DFT results

We ran PET-OMat-S (machine-learned potential) on AsB7N2P4 (R3m) and found that its minimum optical phonon frequency ω_min at the Γ point (imaginary modes negative) is 101.0 cm-1.
When AgTiZr4 (P4/mmm) is calculated with rMS-RPBEl, the computed bandgap energy is 0.00 eV.
When GeH2Rb (C2) is calculated with HSE06, the average electron effective mass is 0.42 m0.
We ran HSE06 on C3N3Ti5V (P3m1) and found that its computed bandgap energy is 0.00 eV.
When MgNbPt2 (P4/mmm) is calculated with LDA, the volume per atom is 15.3 A^3/atom.
We ran HSE06 on AuCaCd3 (I4mm) and found that its minimum optical phonon frequency ω_min at the Γ point (imaginary modes negative) is 59.29 cm-1.
We ran r²SCAN on GaNbO4 (P2/c) and found that its average electron effective mass is 1.08 m0.
When ZnPt2Si2 (C2/m) is calculated with r²SCAN+SOC, the volume per atom is 16.0 A^3/atom.
When diindium trioxide (In2O3) (P6_3/mmc) is calculated with MACE-MPA-0 (machine-learned potential) (remark: without LO-TO splitting), the top zone-centre optical mode is 575 cm-1. As measured, In2O3 (cubic bixbyite, Ia-3) has a highest zone-centre phonon of 628 cm⁻¹ (powder, 300 K, Raman scattering).
We ran r²SCAN on NaRhTe2 (R-3m) and found that its D_calc is 6.231 g cm⁻³, its nearest-neighbor distance averaged over all atoms is 2.828 Å, its a-axis length is 4.040 Å, its cell length c is 21.56 Å and its mean bond length between the Te site and its 3 nearest neighbours is 2.690 Å.
We ran PET-OMat-S (machine-learned potential) on antiperovskite InNSc3 (uniaxial strain ∥ [110]: -2.4%) (remark: without LO-TO splitting) and found that its top zone-centre optical mode is 493 cm-1.
We ran PBEsol on GaMgRhTi (F-43m) and found that its hole conductivity effective mass (directional harmonic mean) is 0.922 m0, its isotropic shear modulus μ (Hill approximation) is 52.97 GPa, its VRH-averaged elastic modulus E is 141.5 GPa, its elastic modulus C11 is 168.6 GPa and its elastic modulus C12 is 130.3 GPa.
We ran LDA on AlLa (Pm-3m) and found that its volume per atom is 26.3 A^3/atom.
We ran r²SCAN on Cd3Hg2S5 (R3m) (uniaxial strain ∥ [0001]: -3%) and found that its ΔE vs. the undeformed cell is 4.541 meV atom⁻¹ and its σ_uniaxial (tensile > 0) is -1.839 GPa.
When S3Se3TiV2 (P3m1) is calculated with r²SCAN+D3(BJ), the electronic DOS in a window of about ±0.2 eV centered on the Fermi energy is 0.405 states/eV per atom, the spin polarization near the Fermi level is 70.24 % and the max. atomic spin moment ms is 1.220 μB.
We ran TM on GeTaV (P4/nmm) and found that its volume per atom is 15.1 A^3/atom.
When FeNi2Te4 (C2/m) is calculated with PBEsol, the ΔHf is -0.19 eV atom⁻¹.
We ran N12 on In3Ru6TaZr2 (Cmmm) and found that its ΔHf is -0.39 eV atom⁻¹.
When CoLaMnP2 (I-4m2) is calculated with r²SCAN, the minimum optical phonon frequency ω_min at the Γ point (imaginary modes negative) is 118.7 cm-1.
We ran r²SCAN on BIn4PSb4 (R3m) and found that its isotropic shear modulus μ (Hill approximation) is 24.74 GPa, its VRH-averaged elastic modulus E is 63.98 GPa, its elastic modulus C11 is 80.79 GPa, its elastic modulus C12 is 35.42 GPa, its elastic modulus C13 is 30.50 GPa and its elastic modulus C33 is 112.4 GPa.
When InGaO2 (C2/c) is calculated with PBEsol, the mean bond length between the O site and its 2 nearest neighbours is 1.886 Å.
When CaMn2NAs (Cmcm) is calculated with SOGGA, the net spin moment is 0.00 μ_B/atom.
We ran r²SCAN+D3(BJ) on Nb2S8SnTi (P-1) (uniaxial strain ∥ [001]: -1.5%) and found that its volume per atom is 20.5 A^3/atom.
When Rb2AsAgCl6 (Fm-3m) is calculated with vdW-DF-cx, the volume per atom is 27.0 A^3/atom.